Calculated properties

[r2SCANh] CsSbSe2 [P21/c], on the r2SCAN+rVV10 structure: calculated smallest valence-to-conduction band separation at the same k-point = 2.30 eV
[r²SCAN] alpha-dibismuth trimolybdenum dodecaoxide (remark: of the electrons alone, at long wavelengths): refractive index n = 2.25, birefringence δ = 0.151
[vdW-DF-cx] chalcopyrite-type zinc tin diphosphide: mean atomic volume = 22.5 Å3/atom
[r2SCAN with spin-orbit coupling] defect chalcopyrite mercury gallium sulfide, geometry optimized with r2SCAN: calculated electronic band gap = 2.04 eV [observed: band gap 2.84 eV (defect chalcopyrite, 298 K)]
[rVV10] rhombohedral zinc indium sulfide Zn2In2S5 [No. 160]: mean atomic volume = 22.9 Å3/atom [observed: volume 22.00 Å³/atom (diffraction)]
[r2SCAN0] cubic copper cadmium titanium oxide Cu3CdTi4O12 [No. 204]: mean atomic volume = 9.9 Å3/atom [observed: volume 10.09 Å³/atom (diffraction)]
[CAM-B3LYP] tetragonal TlS [I4/mcm], on the r2SCAN+rVV10 structure: calculated electronic band gap = 3.60 eV [observed: band gap 0.9 eV]
[LDA] monoclinic Zn2MoO4(TeO3) [No. 4]: cell parameter a = 5.092 angstrom, unit-cell parameter b = 8.211 angstrom, cell parameter along the c axis = 7.056 angstrom, ∠(a, c) = 98.79 °
[vdW-DF2] wittichenite (BiCu3S3) (remark: it relaxed far from the starting structure; without LO-TO splitting): highest phonon wavenumber at q = 0 (without LO–TO splitting) = 347 cm⁻¹ [observed: BiCu3S3 (P212121): highest zone-centre phonon 331 cm⁻¹ (film, Raman)]
[PBE0] corundum-type V2O3 [R-3c]: C33 = 355 GPa, C44 = 97.5 GPa, C66 = 100 GPa [observed: C33 336 GPa (high-temperature metallic phase, 273 K), C44 80 GPa (high-temperature metallic phase, 273 K)]
[revPBE] CuMnO2 [C2/m] (remark: in its own antiferromagnetic order): net magnetic moment μ = 0.00 Bohr magnetons per atom
[r2SCAN+D4] half-Heusler yttrium platinum antimonide: E_form = -1.35 eV/atom